{"formula": "LiMgPtPb", "sg": "F-43m", "xc": "HSE06 hybrid DFT", "DOS near E_F (about ±0.2 eV) [states/eV per atom]": 0.236, "average Fermi velocity [10⁵ m/s]": 11.04, "G_VRH [GPa]": 32.61, "Young's modulus (Voigt–Reuss–Hill average) [GPa]": 86.07, "C11 [GPa]": 99.12, "C12 [GPa]": 69.73}
{"formula": "Co3Ir2Si5", "sg": "C2/m", "case": "-1.6% uniaxial strain along [100]", "xc": "r2SCAN meta-GGA", "DOS near E_F (about ±0.2 eV) [states/eV per atom]": 0.466, "E_strained − E_unstrained [meV atom⁻¹]": 1.741, "applied uniaxial stress (σ > 0 for tension) [GPa]": -2.841}
{"formula": "WMo2Ni2", "sg": "I4mm", "xc": "TASK", "DOS near E_F (about ±0.2 eV) [states/eV per atom]": 0.312}
{"formula": "Nb3S4Se2", "sg": "P3m1", "xc": "rev-vdW-DF2", "DOS near E_F (about ±0.2 eV) [states/eV per atom]": 0.934}
{"formula": "RbMnP", "sg": "P4/nmm", "xc": "PBEsol+SOC", "DOS near E_F (about ±0.2 eV) [states/eV per atom]": 0.824, "maximum spin magnetic moment on a single atom [Bohr magnetons]": 1.662, "magnitude of the largest atomic orbital magnetic moment [Bohr magnetons]": 0.028, "measured": "ordered moment 3.87 μB (powder, for Mn, 12.5 K, neutron diffraction)"}
{"formula": "UPtGa5", "sg": "P4/mmm", "xc": "r2SCAN meta-GGA", "remark": "not the ground state", "DOS near E_F (about ±0.2 eV) [states/eV per atom]": 0.840, "electron spin polarization in an energy window around E_F [%]": 66.63}
{"formula": "Hf2Pt3Ru3", "sg": "Pmmm", "xc": "MS0", "DOS near E_F (about ±0.2 eV) [states/eV per atom]": 0.750}
{"formula": "Ba3Ge2Si2", "sg": "Immm", "xc": "DFT-LDA", "DOS near E_F (about ±0.2 eV) [states/eV per atom]": 0.595}
{"formula": "LaPdPb", "sg": "P-6m2", "case": "on the lattice of LaPdGa", "xc": "HSE06 hybrid DFT", "DOS near E_F (about ±0.2 eV) [states/eV per atom]": 0.497, "average Fermi velocity [10⁵ m/s]": 5.335}
{"formula": "YCu2Al3", "sg": "P6/mmm", "xc": "rMS-RPBEl", "DOS near E_F (about ±0.2 eV) [states/eV per atom]": 0.253}
{"formula": "MoAg4", "sg": "I4/m", "xc": "PBEsol+SOC", "DOS near E_F (about ±0.2 eV) [states/eV per atom]": 0.598, "maximum spin magnetic moment on a single atom [Bohr magnetons]": 2.004, "magnitude of the largest atomic orbital magnetic moment [Bohr magnetons]": 0.070}
{"formula": "Sc4AsS3", "sg": "I4/mmm", "xc": "r2SCAN meta-GGA", "DOS near E_F (about ±0.2 eV) [states/eV per atom]": 0.471}
{"formula": "GeSeTe", "case": "free-standing 2D crystal, +1% biaxial strain in its plane", "xc": "r2SCAN meta-GGA", "DOS near E_F (about ±0.2 eV) [states/eV per atom]": 0.447, "E_strained − E_unstrained [meV atom⁻¹]": 1.856, "mean normal membrane stress (tension positive) [N/m]": 0.832}
{"formula": "CaYB2S6", "sg": "R-3", "xc": "r2SCAN meta-GGA", "remark": "doubtful: the average over energy may be far from the value at the Fermi level itself, and can even change the other way", "DOS near E_F (about ±0.2 eV) [states/eV per atom]": 0.703}
{"formula": "SrCd2Hg6", "sg": "Immm", "xc": "AM05", "DOS near E_F (about ±0.2 eV) [states/eV per atom]": 0.338}
{"formula": "Ti4Mo3", "sg": "Cm", "xc": "DFT (PBEsol)", "DOS near E_F (about ±0.2 eV) [states/eV per atom]": 1.177}
{"formula": "NbMo2S3Se3", "sg": "P3m1", "case": "-1% uniaxial strain along [1-100]", "xc": "r²SCAN+D3(BJ)", "DOS near E_F (about ±0.2 eV) [states/eV per atom]": 0.301, "E_strained − E_unstrained [meV atom⁻¹]": 1.128, "applied uniaxial stress (σ > 0 for tension) [GPa]": -1.790}
{"formula": "SrPtPb", "sg": "P63/mmc", "xc": "DFT (PBEsol)", "remark": "doubtful: it relaxed to a cell whose proportions differ from the given one's by over 8%", "DOS near E_F (about ±0.2 eV) [states/eV per atom]": 0.440, "total energy with respect to the P213 structure [meV atom⁻¹]": -31.89}
{"formula": "YRu2Zn3", "sg": "P6/mmm", "xc": "r2SCAN meta-GGA", "DOS near E_F (about ±0.2 eV) [states/eV per atom]": 0.699, "G_VRH [GPa]": 47.86, "Young's modulus (Voigt–Reuss–Hill average) [GPa]": 128.6, "C11 [GPa]": 176.5, "C12 [GPa]": 114.0, "C13 [GPa]": 98.24}
{"formula": "Y2AgCd", "sg": "P4/mmm", "case": "+1.2% biaxial strain in the (001) plane", "xc": "BLYP", "DOS near E_F (about ±0.2 eV) [states/eV per atom]": 1.031, "average Fermi velocity [10⁵ m/s]": 2.669, "mean in-plane stress (negative in compression) [GPa]": 0.848}
{"formula": "VMnIr2", "sg": "P4/mmm", "xc": "PBEsol+SOC", "remark": "doubtful", "DOS near E_F (about ±0.2 eV) [states/eV per atom]": 0.809, "maximum spin magnetic moment on a single atom [Bohr magnetons]": 2.067, "magnitude of the largest atomic orbital magnetic moment [Bohr magnetons]": 0.045}
{"formula": "CuNi2AuIn2", "sg": "Cmmm", "case": "on the lattice of PdNi2AuIn2", "xc": "DFT-LDA", "DOS near E_F (about ±0.2 eV) [states/eV per atom]": 0.596}
{"formula": "Ti5CN4", "sg": "R-3m", "xc": "DFT (PBEsol)", "DOS near E_F (about ±0.2 eV) [states/eV per atom]": 0.380}
{"formula": "RbNaRhF6", "sg": "P312", "xc": "DFT-LDA", "DOS near E_F (about ±0.2 eV) [states/eV per atom]": 0.891, "electron spin polarization in an energy window around E_F [%]": -96.88, "maximum spin magnetic moment on a single atom [Bohr magnetons]": 0.653}
{"formula": "Ni3AuZn", "sg": "C2/c", "xc": "r2SCAN meta-GGA", "DOS near E_F (about ±0.2 eV) [states/eV per atom]": 1.168}
{"formula": "In2AlSb3", "sg": "I4/mmm", "case": "-3% uniaxial strain along [110]", "xc": "HSE06 hybrid DFT", "DOS near E_F (about ±0.2 eV) [states/eV per atom]": 0.509}
{"formula": "Hf3SiO", "sg": "Cmcm", "case": "on the lattice of Ti3SiO", "xc": "HSE06 hybrid DFT", "DOS near E_F (about ±0.2 eV) [states/eV per atom]": 0.171}
{"formula": "ZrW2HfC4", "sg": "C2/m", "case": "on the lattice of ZrW2TiC4", "xc": "LAK", "DOS near E_F (about ±0.2 eV) [states/eV per atom]": 0.253}
{"formula": "SrAuO2", "sg": "R-3m", "xc": "DFT-LDA", "DOS near E_F (about ±0.2 eV) [states/eV per atom]": 1.401, "average Fermi velocity [10⁵ m/s]": 1.518}
{"formula": "Mg2AgAl", "sg": "P63/mmc", "xc": "TPSS", "DOS near E_F (about ±0.2 eV) [states/eV per atom]": 0.297}
{"formula": "In5N4P", "sg": "R3m", "xc": "MS1", "DOS near E_F (about ±0.2 eV) [states/eV per atom]": 0.065}
{"formula": "Mn2AlB2 MAB phase", "sg": "Cmmm", "xc": "DFT-LDA", "DOS near E_F (about ±0.2 eV) [states/eV per atom]": 0.625, "electron spin polarization in an energy window around E_F [%]": 13.85, "maximum spin magnetic moment on a single atom [Bohr magnetons]": 0.269, "measured": "ordered moment 0.71 μB (for Mn, 1.6 K, neutron powder diffraction)"}